| compound | space group | case | experimental value | method | volume per atom [Å^3/atom] |
|---|---|---|---|---|---|
| MoBr6 | R-3 | at 8 GPa | - | sX-LDA | 22.3 |
| O | #63 | external pressure of 1.5 GPa | - | r2SCAN+D4 | 10.7 |
| Ac1 Cs1 Se1 Te1 | #160 | - | - | SevenNet-l3i5+D3(BJ) (machine-learned potential) | 40.8 |
| Al3 In1 O10 Si2 | #34 | - | - | r2SCAN+rVV10 | 11.5 |
| Ti5 V3 | #123 | - | - | r2SCAN+SOC | 15.7 |
| Pd7 Ti1 | #225 | - | - | HISS | 14.8 |
| Cd2 Cl2 F4 In1 Tl1 | #107 | external pressure of 2 GPa | - | LDA | 18.8 |
| Mg2 O7 V2 | #12 | - | Mg2 O7 V2 (P-1): volume = 12.13 Å³/atom (diffraction) | r2SCAN | 12.0 |
| Al1 In1 N6 Sc4 | #38 | - | - | PET-OMat-S (machine-learned potential) | 11.4 |
| C15 TiCo2 | Fd-3m | +2% biaxial strain in the (110) plane | unstrained TiCo2 (Fd-3m): volume = 12.55 Å³/atom (diffraction) | PET-MAD-S 1.6 (machine-learned potential) | 12.1 |
| In5 Mg3 Ni4 | #215 | - | - | HSE06 | 19.2 |
| C1 Ga1 Ta1 Ti1 | #164 | - | - | HISS | 13.6 |
| Ba2 O1 S1 | #166 | - | - | PBEsol | 25.9 |
| As2 Mg1 | #98 | - | - | r2SCAN | 24.1 |
| Bi2 K2 Mg1 Sr1 | #115 | - | - | MS-B86bl | 41.4 |
| Hf2 O8 Ti1 Zr1 | #35 | -2.4% (001) biaxial strain | - | PBEsol | 11.6 |